Calculated properties

MS-B86bl predicts that A15 V$_{3}$Au (+2% uniaxial strain along [110]) has an average DOS within approximately ±0.2 eV of the Fermi level of 1.608 states/eV per atom.
DFT (LDA) predicts that trigonal HfTa$_{3}$Si$_{2}$C$_{6}$ (P3m1) (remark: doubtful: it includes the strain energy of another functional's geometry) has a formation energy from the elements of 0.04 eV atom⁻¹.
DFT-PBEsol gives trigonal CrCdO$_{6}$I (P312) a magnetic moment per atom of 0.32 Bohr magnetons per atom.
hybrid DFT (HSE06) gives 1:2 ordered perovskite Ba$_{3}$MgTa$_{2}$O$_{9}$ (at 9 GPa) a relative change in volume ΔV/V$_{0}$ of -5.327 %.
v2-sregTM predicts that tetragonal V$_{3}$HfCN$_{3}$ (P4/mmm) (on the lattice of Ti3HfCN3) has an average DOS within approximately ±0.2 eV of the Fermi level of 0.853 states/eV per atom, a spin polarisation near the Fermi level of 52.71 % and a maximum local spin moment of 1.432 μB.
vdW-DF-cx gives orthorhombic KNa$_{4}$Cl$_{5}$ (Immm) a formation energy from the elements of -2.11 eV atom⁻¹.
PBEsol+D3 gives triclinic C$_{24}$H$_{22}$N$_{2}$O$_{4}$ (P$\bar{1}$) (remark: doubtful) a directional harmonic mean hole mass ⟨1/m$_{h}$*⟩⁻¹ of 2.909 m_e.
PET-OMat-S (machine-learned potential) gives cubic TaP (Fm$\bar{3}$m) a formation energy from the elements of -0.41 eV atom⁻¹.
DFT-PBEsol gives orthorhombic TaRh$_{2}$ (Immm) a B$_{0}$ of 266 GPa.
r2SCAN+D3(BJ) predicts that rhombohedral COSe (R3m) (on the lattice of COS) has a calculated E$_{gap}$ of 4.08 eV.
EAM (force field) gives monoclinic Au$_{7}$Cu$_{2}$ (C2/m) (remark: without LO-TO splitting) a highest phonon wavenumber at q = 0 (without LO–TO splitting) of 158 1/cm.
r2SCAN+SOC gives orthorhombic YGe$_{3}$ (Cmcm) a volume of 20.7 Å³ per atom.
DFT (r2SCAN) predicts that Mg2CdZnO4 (P3m1) (+2.4% biaxial strain in the (0001) plane) has an out-of-plane strain ε$_{⊥}$ for the (0001) orientation of -2.900 %.
DFT (r2SCAN) predicts that hexagonal Mg$_{2}$CoAl (P6$_{3}$/mmc) has a volume of 16.5 Å³ per atom.
DFT-PBEsol gives triclinic CuV$_{2}$O$_{6}$ (P$\bar{1}$) (-1% uniaxial strain along [001]) a magnetic moment per atom of 0.11 Bohr magnetons per atom.
DFT-PBEsol gives AgGaTe2 (Ima2) a formation energy from the elements of -0.17 eV atom⁻¹. Experimentally, AgGaTe2 (I-42d) has a formation enthalpy of -119.6 kJ/mol, or -0.3099 eV/atom (298 K, EMF).
PET-OMat-S (machine-learned potential) gives hexagonal SiSn (P6$_{3}$mc) a VRH shear modulus G of 34.93 GPa, a VRH Young's modulus of 85.58 GPa, a C11 of 101.5 GPa, a C12 of 31.98 GPa, a C13 of 21.40 GPa and a C33 of 114.2 GPa.
DFT (r2SCAN) gives trigonal ZrSnS$_{2}$Te$_{2}$ (P$\bar{3}$m1) (remark: doubtful: it includes the strain energy of another functional's geometry) a formation energy from the elements of -0.76 eV atom⁻¹.
DFT-PBEsol gives MgMnCoPt (P42/mmc) an average DOS within approximately ±0.4 eV of the Fermi level of 0.907 states/eV per atom, a spin polarisation near the Fermi level of 13.91 %, a maximum local spin moment of 3.141 μB and a ΔE relative to the F$\bar{4}$3m configuration of 24.84 meV/atom.
DFT-PBEsol gives tetragonal Sc$_{4}$CoAg$_{3}$ (P4/mmm) (+3.6% uniaxial strain along [001]) a volume of 18.2 Å³ per atom.
HLE16 gives RbMgCrCl6 (P312) a maximum local spin moment of 3.472 μB.
DFT (r2SCAN) gives trigonal RaMnSO$_{6}$ (P312) (at 6 GPa) a volume of 12.6 Å³ per atom.
hybrid DFT (HSE06) gives monoclinic MnFeCo$_{3}$PtNi$_{2}$ (P2/m) (+3.6% biaxial strain in the (001) plane, other dimensions held) a calculated E$_{gap}$ of 0.00 eV.
hybrid DFT (HSE06) predicts that orthorhombic Li$_{2}$Ga$_{2}$Se$_{3}$S (Fmm2) has a calculated E$_{gap}$ of 2.76 eV.
DFT-PBEsol predicts that tetragonal LaCuZnGe$_{2}$ (I$\bar{4}$m2) has a frequency of the lowest Γ-point optical mode (negative values denote imaginary frequencies) of -49.57 1/cm.
OFR2 predicts that PbGe4O9 (C2) (remark: doubtful) has an electron effective mass of 1.30 m_e.
hybrid DFT (HSE06) gives tetragonal Hf$_{3}$Fe$_{2}$Ni (P4/mmm) a calculated E$_{gap}$ of 0.00 eV.
hybrid DFT (HSE06) predicts that monoclinic Sr$_{2}$NbN$_{3}$ (C2/c) has an a-axis length of 6.013 Å, a b of 11.23 Å, a length of lattice vector c of 12.55 Å, a density ρ of 4.864 g/cm^3, an avg. NN distance r$_{NN}$ of 2.140 Å and a ∠(a, c) of the conventional cell of 92.38 °. In the lab, it shows a = 5.986, b = 11.227, c = 12.546 Å (cell quoted from ICSD 51028, on the paper's own axes).
DFT (LDA) predicts that orthorhombic Li$_{2}$PbI$_{4}$ (Imma) has a calculated minimum direct band gap of 1.004 eV.
rev-vdW-DF2 predicts that AuCl3 (P21/c) (+1% biaxial strain in the (001) plane) has an electron effective mass of 1.77 m_e.
TASK predicts that SrRhO3 (Imma) has a magnetic moment per atom of 0.20 Bohr magnetons per atom.
MVS gives D022 NbAl$_{3}$ (I4/mmm) an optical reflectance for 589 nm light of 53.64 %, an index of refraction at 589 nm of 4.463, an Im(ñ) at 589 nm of 2.943, an index of refraction at 193 nm of 2.347 and an Im(ñ) at 193 nm of 3.181.